{"formula": "hexagonal close-packed Ru (10-10)", "case": "t_film = 7.0 Å", "xc": "AM05", "work function [eV]": 4.60, "measured": "work function = 4.6 eV (single crystal, (10-10) face, recommended from several methods)"}
{"formula": "AgCuAl (010)", "sg": "#44", "case": "t_film = 6.3 Å", "xc": "DFT (PBE)", "remark": "doubtful: it includes the strain energy of another functional's geometry", "surface formation energy [J m-2]": 1.43}
{"formula": "Na6AsPS8", "sg": "P-4", "case": "neutral Na vacancy (site 3 of 4), 32-atom cell, from the pure elements", "xc": "PBEsol+D3(BJ)", "remark": "doubtful: it includes the strain energy of another functional's geometry", "formation enthalpy [eV]": 3.31}
{"formula": "Ru2Pt", "sg": "R32", "case": "Pd substituting for Ru (next to 6 Pt and 6 Ru), 1 in 16", "xc": "DFT (r2SCAN)", "density of states within about 0.4 eV of the Fermi energy [states/eV per atom]": 1.154}
{"formula": "HfTa2O6 (100)", "sg": "#139", "case": "t_film = 3.5 Å", "xc": "DFT (PBEsol)", "work function [eV]": 3.21}
{"formula": "cubic AlP (110)", "case": "t_film = 5.8 Å", "xc": "HSE03", "theoretical minimum vertical band gap [eV]": 1.073, "measured": "bulk AlP (F-43m): smallest direct gap = 3.6 eV (298 K)"}
{"formula": "Nb2AlC MAX phase", "case": "neutral Nb vacancy defect, supercell size: 32 atoms", "xc": "MS2", "density of states within about 0.4 eV of the Fermi energy [states/eV per atom]": 0.376}
{"formula": "Li4PbSe2I2", "sg": "#123", "case": "S substituting for I (8-fold site), 1/8 substitution", "xc": "DFT (PBE)", "lattice parameter a [Å]": 4.687, "cell length c [Å]": 11.11, "average distance from the dopant site to its 8 nearest neighbors [Å]": 2.591, "change in average atomic volume [%]": -4.132}
{"formula": "SnGeSTe", "sg": "R3m", "case": "(11-20) surface, 8.3 Å film", "xc": "hybrid DFT (HSE06)", "ionisation energy [eV]": 4.95}
{"formula": "NiAgIn4", "sg": "#97", "xc": "SevenNet-0 (machine-learned potential)", "second-order elastic constant C11 [GPa]": 65.12, "second-order elastic constant C12 [GPa]": 56.83, "second-order elastic constant C13 [GPa]": 50.49, "second-order elastic constant C33 [GPa]": 70.14, "second-order elastic constant C44 [GPa]": -1.50}
{"formula": "NiCuZn2", "sg": "#123", "xc": "revPBE", "density of states within about 0.2 eV of the Fermi energy [states/eV per atom]": 0.414, "average electron speed at the Fermi level [10⁵ m/s]": 6.765}
{"formula": "MgHgSe2", "sg": "P3m1", "xc": "HSE06@PBE", "theoretical largest eigenvalue gap in the neighborhood of the Fermi level [eV]": 1.289, "theoretical occupied-unoccupied gap [eV]": 1.289}
{"formula": "Zr4Al2CN", "sg": "P-3m1", "xc": "DFT-LDA", "density of states within about 0.4 eV of the Fermi energy [states/eV per atom]": 0.375}
{"formula": "SiTe2", "case": "2D sheet", "xc": "DFT (PBE)", "remark": "doubtful", "density of states within about 0.4 eV of the Fermi energy [states/eV per atom]": 0.492}
{"formula": "Zr3Si3N8", "sg": "#146", "case": "O substituting for N (next to 3 Si), 1/16 substitution", "xc": "DFT (PBEsol)", "ΔE_sub [eV]": -0.45}
{"formula": "Pb2SSe", "sg": "R-3m", "case": "(11-20) surface, 4.2 Å film", "xc": "DFT (PBEsol)", "surface formation energy [J m-2]": 0.27}
{"formula": "MgV2O6", "sg": "C2/m", "xc": "DFT-LDA", "formation energy per atom [eV atom⁻¹]": -2.80, "measured": "formation enthalpy = -2200 kJ/mol, or -2.534 eV/atom (298 K, Kubaschewski's thermochemical tables)"}
{"formula": "TiSiO4", "sg": "#65", "xc": "revTPSS", "theoretical minimum vertical band gap [eV]": 1.173}
{"formula": "MoWO6", "sg": "P4mm", "case": "neutral O vacancy (next to 1 W), 32-atom cell, from the pure elements", "xc": "SCAN", "remark": "doubtful: it includes the strain energy of another functional's geometry", "formation enthalpy [eV]": 3.65}
{"formula": "Pb4SnS3Te2", "sg": "#107", "xc": "DFT (r2SCAN)", "formation energy per atom [eV atom⁻¹]": -0.52}
{"formula": "Sn2PtS3Se3", "sg": "Cm", "xc": "DFT (r2SCAN)", "theoretical band gap Eg [eV]": 1.17}
{"formula": "YSeH", "sg": "#187", "case": "Zr substituting for Y, +0.5% biaxial strain in the (0001) plane (indexed on the ordered cell), 1 in 8", "xc": "DFT (PBE)", "remark": "doubtful", "ΔE_sub [eV]": 2.22}
{"formula": "α-Li3N (10-10)", "case": "t_film = 12.5 Å", "xc": "PBE+D3", "ionisation energy [eV]": 2.79}
{"formula": "CoAl6", "sg": "I4/mmm", "xc": "EAM (force field)", "atomic volume [Å³ per atom]": 15.8}